Simulation summary

| crystal | space group | case | functional | remark | result | experiment |
|---|---|---|---|---|---|---|
| PrMo$_2$Si$_2$C | #123 | (1 0 3) slab | r²SCAN | - | surface energy 1.84 J/m2 | - |
| vacancy-ordered double perovskite cesium tellurium bromide | - | - | r2SCAN+rVV10 | - | G-modulus 9 GPa; modulus of elasticity 22 GPa | - |
| ordered InSb$_{0.75}$As$_{0.25}$ | #215 | - | HSE06, intrinsic part, bands filled at 300 K | - | spin Hall conductivity σ$_{SH}$ from the HSE06 hybrid functional 1 ħ/e S/cm; σ$_{SH}$ (HSE06, spin ∥ spin current) 0 ħ/e S/cm | - |
| zinc bromide | #72 | - | HSE06+D3 | - | magnetic moment 0.00 Bohr magnetons per atom | - |
| Sc$_3$Ge$_2$Se$_3$ | #139 | - | r²SCAN | - | bulk modulus K 82 GPa | - |
| LaFe$_6$Ni$_2$TlSb$_{24}$ | #148 | temperature: 300 | r²SCAN | - | c-axis lattice thermal conductivity at 300 K from the Boltzmann transport equation with r2SCAN 2.55 W/(m K) | - |
| Ba$_2$MgTe$_3$ | #62 | - | r²SCAN | - | magnetic moment 0.00 Bohr magnetons per atom | - |
| B2O3 | P3121 | - | r²SCAN | - | volume per atom 21.0 Å³/atom | B2O3 (P31): volume 9.05 Å³/atom (diffraction) |
| Zn6GeO8 | P-42m | - | r²SCAN | - | density 5.34 g/cm3; formation energy with respect to competing phases 41 meV atom⁻¹; E$_{coh}$ 4.01 eV atom⁻¹ | - |
| La9Bi7O16Se8 | Amm2 | (413) surface | r²SCAN | - | surface energy 0.70 J/m2 | - |
| BiSc3Se6 | C2/m | - | HSE | - | computed band gap 2.31 eV | - |
| MgTa$_3$N$_4$ | #194 | (10$\bar{1}$0) slab | r²SCAN | - | surface energy 2.37 J/m2 | - |
| PbSn$_2$Po$_3$ | #139 | - | r2SCAN+rVV10 | - | density 8.56 g/cm3; formation energy with respect to competing phases 6 meV atom⁻¹; E$_{coh}$ 3.10 eV atom⁻¹; density of states at the Fermi energy 0.01 per eV per atom | - |
| ErFeC | #131 | (2 1 1) slab | r²SCAN | - | surface energy 2.00 J/m2 | - |
| CuBS$_2$ | #122 | wavelength: 355, thickness: 2000, diameter: 80, bias: 5, gap: HSE06, bands: semilocal, shift: 0.39 | HSE06, with a shift set by hand | with an input set by hand | computed absorber energy bandgap (E$_g$) in the photodiode 3.15 eV | - |
| Bi$_2$Hg$_3$TaF$_{12}$ | #2 | - | r2SCAN+rVV10, for the best-conducting or the mean polarisation | - | first plasmon energy E$_p$ (best-conducting or mean polarisation) 2.90 eV | - |